- Cs2AgInBr3Cl3 (Fmm2): PBEsol volume 30.3 Å^3/atom
- klockmannite CuSe (P63/mmc), +0.75% biaxial strain in the (0001) plane: MACE-MPA-0 (machine-learned potential) volume 20.8 Å^3/atom [lab value: unstrained CuSe (P63/mmc): volume = 19.31 Å³/atom (diffraction)]
- 19H-silicon carbide (P3m1), +0.75% (11-20) biaxial strain: PBEsol volume 10.5 Å^3/atom [lab value: unstrained SiC (P3m1): volume = 10.34 Å³/atom (diffraction)]
- alpha-ThSi2-type strontium disilicide: PET-OMat-S (machine-learned potential) volume 23.0 Å^3/atom [lab value: volume = 22.63 Å³/atom (diffraction)]
- CHf2S5Zr4 (P3m1): SevenNet-0 (machine-learned potential) (remark: doubtful: it relaxed to a cell whose proportions differ from the given one's by over 8%) volume 16.9 Å^3/atom
- EuGeP2 (P3m1): PBEsol volume 26.3 Å^3/atom
- CuF4Na2 (P2_1/c), +0.75% (100) biaxial strain: PBEsol volume 12.3 Å^3/atom [lab value: unstrained CuF4Na2 (P21/c): volume = 12.26 Å³/atom (diffraction)]
- Cs2F2GaH4Li (C2/m), -1% uniaxial deformation along [001]: PBEsol volume 15.7 Å^3/atom
- As4LaMg4Na (P2/m): BLYP+D3 volume 23.7 Å^3/atom
- AlAs2Bi2Ga3 (Pm), +1% (001) biaxial strain: PET-MAD-S 1.6 (machine-learned potential) volume 27.7 Å^3/atom
- CSiSn2 (P3m1), +1.2% uniaxial deformation along [0001]: PBE volume 22.0 Å^3/atom
- ordered AlP0.625As0.375 (Pm): GFN1-xTB (tight binding) volume 21.4 Å^3/atom
- CdHgZnTe3 (P3m1): PBE+D3(BJ) volume 33.5 Å^3/atom
- ZrSn3C4 (P-43m), +1.5% uniaxial strain along [001]: r2SCAN volume 16.3 Å^3/atom
- CuAgBr2 (R3m), -1% uniaxial strain along [0001]: PET-OMat-S (machine-learned potential) volume 26.7 Å^3/atom
- ordered AlP0.6As0.4 (I-4m2): AM05 volume 21.5 Å^3/atom
- NbO5W (Pmc2_1): PET-OMAD-S (machine-learned potential) volume 16.5 Å^3/atom
- PdAuAg6 (P4/mmm), -2.4% biaxial strain in the (001) plane: MACE-MPA-0 (machine-learned potential) volume 17.3 Å^3/atom
- high quartz (silicon dioxide), -1.5% (10-10) biaxial strain: MACE-MPA-0 (machine-learned potential) volume 13.8 Å^3/atom [lab value: unstrained SiO2 (P6222): volume = 13.23 Å³/atom (diffraction)]
- ordered Ta0.5Nb0.5N (Pmm2), 50% unlike-species pairs, Pmm2 ordering: PET-MAD-S 1.6 (machine-learned potential) volume 10.8 Å^3/atom
- potassium pentaselenide (K2Se5) (P2_12_12_1): PBE volume 33.0 Å^3/atom
- La5YO9 (Cm): PBEsol volume 15.5 Å^3/atom
- BiHfKO6Ti (F-43m): MACE-MPA-0+D3(BJ) (machine-learned potential) volume 12.8 Å^3/atom
- CuO4Sn2Zn (P4mm), at a pressure of 1.5 GPa: r2SCAN+D3(BJ) volume 13.7 Å^3/atom